Within DFT (PBEsol), HfSiO<sub>4</sub> (I4<sub>1</sub>/amd) (under uniaxial strain of -2% in the [110] direction) (remark: without LO-TO splitting) is found to have a highest optical phonon frequency at Γ of 1012 cm^-1. Experiment gives unstrained HfSiO4 (I41/amd) a highest zone-centre phonon of 1018 cm⁻¹ (Raman spectroscopy). Pd5Cu (P4/mmm) was studied in DFT (PBEsol) (remark: without LO-TO splitting), where its highest optical phonon frequency at Γ equals 239 cm^-1. LaPdSb (F-43m) was studied in DFT (PBEsol) (remark: without LO-TO splitting), where its highest optical phonon frequency at Γ equals 149 cm^-1. Within MACE-MPA-0 (machine-learned potential), ZrIr<sub>2</sub>Zn (P4/mmm) (remark: without LO-TO splitting) is found to have a highest optical phonon frequency at Γ of 234 cm^-1. Y2Se3 (Fddd) was studied in r2SCAN meta-GGA (remark: without LO-TO splitting), where its highest optical phonon frequency at Γ equals 230 cm^-1. pyrochlore Lu<sub>2</sub>V<sub>2</sub>O<sub>7</sub> (under uniaxial strain of -1.2% in the [110] direction) was studied in MACE-MPA-0 (machine-learned potential) (remark: without LO-TO splitting), where its highest optical phonon frequency at Γ equals 663 cm^-1. TiAu4Al (Cmmm) was studied in HSE06 hybrid DFT (remark: without LO-TO splitting), where its highest optical phonon frequency at Γ equals 240 cm^-1. Within DFT (PBEsol), Li3RhO4 (Cmmm) (remark: not the ground state; without LO-TO splitting) is found to have a highest optical phonon frequency at Γ of 646 cm^-1.